Simulation summary

Calculations on ordered In0.5Al0.5P0.5Sb0.5 in R3m, No. 160 with GGA-PBEsol yield a volume of 26.9 Å³/atom.
Calculations on ZnHfMg in P4/nmm, No. 129 with BEEF-vdW yield a volume of 19.6 Å³/atom.
With r²SCAN, we obtain for Ga3In4Te6Se in P-1, No. 2 a volume of 27.4 Å³/atom.
With r²SCAN, we obtain for Al4P3N in Pm-3m a volume of 14.2 Å³/atom.
Calculations on AlCu4 in P-3m1, No. 164 with GGA-PBEsol yield a volume of 12.0 Å³/atom.
With Stillinger-Weber (force field), we obtain for Cd4HgS4Te in Imm2 a volume of 26.5 Å³/atom.
With MACE-MPA-0 (machine-learned potential), we obtain for NbW2TiO8 in Imm2, No. 44 (remark: doubtful: it relaxed to a cell whose proportions differ from the given one's by over 8%) a volume of 12.0 Å³/atom.
Calculations on Cu7Ag in I4/mmm, No. 139 with MACE-MPA-0 (machine-learned potential) yield a volume of 12.8 Å³/atom.
With r²SCAN, we obtain for MgAg2SnTe3Se in Cm a volume of 31.9 Å³/atom.
With PET-OMat-S (machine-learned potential), we obtain for CsVAsPS7 in P1 a volume of 28.5 Å³/atom.
Calculations on BiScBa2O2Te3 in Cm, No. 8 with GGA-PBEsol yield a volume of 27.7 Å³/atom.
With HSE, we obtain for MgPb2GeSe3S in Pmm2, No. 25 a volume of 25.0 Å³/atom.
With r²SCAN, we obtain for ordered Sc3Hf0.5Zr0.5 in Pmm2, No. 25 a volume of 24.1 Å³/atom.
With r²SCAN, we obtain for Al3PtTiTa in P63mc, No. 186 a volume of 15.4 Å³/atom.
Calculations on Bi2SrO6 in P-31m, No. 162 with r²SCAN yield a volume of 16.1 Å³/atom. As measured, Bi2SrO6 (P-31m) has a volume of 15.77 Å³/atom (diffraction).
Calculations on MoTa2W6Nb3 in Immm, No. 71 with HISS yield a volume of 16.4 Å³/atom.